crystal  space group  method  result  measured
beta-SnSe  Cmcm  HSE06  calculated minimum direct energy gap 0.72 eV; bandgap calculated with spin–orbit coupling (SOC) 0.45 eV  SnSe (Pnma): band gap 0.9 eV (indirect); SnSe (orthorhombic (GeS-type, Pnma)): smallest direct gap 1.07 eV (single crystal, 20 K, photoreflectance)
ZnBaAs2O5  P3221  r2SCAN  calculated minimum direct energy gap 3.95 eV  -
MoB2O6  Cm  HSE06  calculated minimum direct energy gap 4.75 eV  -
Fe2MgO4  R-3m  HSE06  calculated minimum direct energy gap 3.28 eV  -
GaMnF3  R3m  HSE06  calculated minimum direct energy gap 4.51 eV; crystal density 3.95 g/cm³; E_compound − E_competing phases 155 meV per atom  -
Cu2GeMoO6  P21/m  r2SCAN  calculated minimum direct energy gap 1.54 eV  -
Cs4Os2O3Br9  I4/mmm  HSE06  calculated minimum direct energy gap 1.61 eV  -
Mo2SiO5  R32  HSE06  calculated minimum direct energy gap 1.86 eV; crystal density 5.11 g/cm³  -
V3SrNSe4  P2/m  HSE06  calculated minimum direct energy gap 1.00 eV; crystal density 4.99 g/cm³  -
Ti(CO3)2  R-3  r2SCAN+rVV10  calculated minimum direct energy gap 2.94 eV  -
ReHgCl6  P-31c  HSE06  calculated minimum direct energy gap 2.48 eV  -
Nb2InBaN5  Pna21  r2SCAN+rVV10  calculated minimum direct energy gap 2.45 eV  -